{"compound": "diantimony tritelluride (Sb2Te3)", "system": "nanosheet, +3% equibiaxial in-plane strain", "method": "HSEsol", "computed band gap [eV]": 0.71}
{"compound": "SnGeSi6", "space_group": "Cm", "system": "Cm order with 67% unlike pairs", "method": "LDA", "relative energy E_rel (reference: P-42m ordering) [meV atom⁻¹]": -4.987}
{"compound": "ordered Ge0.125Si0.875C", "space_group": "Cm, #8", "method": "r²SCAN", "remark": "doubtful", "effective mass of electrons [m_e]": 0.35}
{"compound": "Tl2As2HfS6", "space_group": "P-3, #147", "method": "PET-MAD-S 1.6 (machine-learned potential)", "formation enthalpy [eV per atom]": -0.78}
{"compound": "CsRbSnCl6", "space_group": "F-43m, #216", "method": "SevenNet-l3i5 (machine-learned potential)", "remark": "without LO-TO splitting", "maximum zone-center phonon frequency (no LO-TO splitting) [cm-1]": 274}
{"compound": "CoHg3O4", "space_group": "Cm, #8", "method": "PBEsol", "average Hg-site bond length (4 nearest neighbors) [angstrom]": 2.372}
{"compound": "cubic BaFeO3", "space_group": "Pm-3m", "system": "spins alternating (110) planes", "method": "BLYP", "average volume per atom [Å^3/atom]": 13.1, "lab value": "BaFeO3 (R3m): volume = 13.08 Å³/atom (293 K, diffraction)"}
{"compound": "MnSnBi", "space_group": "Fmmm, #69", "system": "-0.75% (010) biaxial strain", "method": "r²SCAN", "net magnetic moment μ [μ_B/atom]": 1.13}
{"compound": "BaBe2FeO4", "space_group": "P-62c, #190", "method": "PBE+U", "formation enthalpy [eV per atom]": -2.65}
{"compound": "TiTa", "space_group": "Cmmm, #65", "method": "PBEsol", "formation enthalpy [eV per atom]": 0.06}
{"compound": "Fe3Sb", "space_group": "Pm-3m, #221", "method": "r²SCAN", "net magnetic moment μ [μ_B/atom]": 2.01}
{"compound": "γ-titanium monoaluminide", "method": "PET-MAD-S 1.6 (machine-learned potential)", "elastic constant C44 [GPa]": 113.5, "ν (Hill average)": 0.241, "longitudinal wave speed cL in a polycrystal [km/s]": 7.348, "transverse elastic wave velocity in the polycrystal [km/s]": 4.292, "elastic-constant Debye temperature TD [K]": 561.2, "lab value": "TiAl (γ, P4/mmm): Poisson's ratio = 0.238"}